DFT results

With PBEsol0, we obtain for a gallium atom occupying a thallium lattice site (Ga_Tl) in antiperovskite TlY3C (substitution level 1/8) a calculated largest energy gap near the Fermi level of 1.009 eV and a calculated highest occupied to lowest unoccupied eigenvalue gap of 1.009 eV. With hybrid DFT (HSE06), we obtain for Sn substituting for Nb in Nb2O5 (space group Pbam) (1 in 8) a calculated largest energy gap near the Fermi level of 2.125 eV, a calculated highest occupied to lowest unoccupied eigenvalue gap of 2.059 eV, a net spin magnetisation per cell of 1 μ_B and a largest atomic spin magnetic moment of 0.717 μ_B. Experimentally, undoped Nb2O5 (phase not stated) has a band gap of 3.49 eV. With DFT (PBEsol), we obtain for a neutral vacancy on the nickel sublattice (V_Ni) in NiRhAs (space group P4/nmm, tetragonal) (24 atoms/cell) a mean outward NN displacement Δr around the defect of -0.039 Å and a maximum host-atom displacement of 0.062 Å. With DFT (PBE), we obtain for a neutral silicon-on-iridium antisite defect (Si_Ir) in PtIrSi2 (space group P2_1/m, monoclinic) (32 atoms/cell) an electronic density of states near the Fermi level (within about 0.4 eV) of 0.188 states/eV per atom. With r²SCAN+rVV10, we obtain for a 2D slab of hexagonal MoTe2 (2-layer-thick film) an EA of 3.9 eV. In the lab, MoTe2 (P63/mmc) shows an electron affinity of 4.14 eV (film, 5.6 nm, UPS valence edge combined with the Tauc gap). Calculations on a neutral Se vacancy in stannite Cu2CdGeSe4 (space group I-42m) (32-atom cell) with DFT (r2SCAN) yield a mean outward NN displacement Δr around the defect of 0.392 Å and a maximum host-atom displacement of 0.832 Å. With DFT (PBEsol), we obtain for a gold atom occupying a copper lattice site (Au_Cu) in CuTi2 (space group I4/mmm, tetragonal) (doped with 20% gold) an electronic density of states near the Fermi level (within about 0.4 eV) of 0.764 states/eV per atom. With DFT (PBE), we obtain for Nb substituting for Mo in a sheet of ZrMo2O8 (16.7% Nb) a net spin magnetisation per cell of 1 μ_B.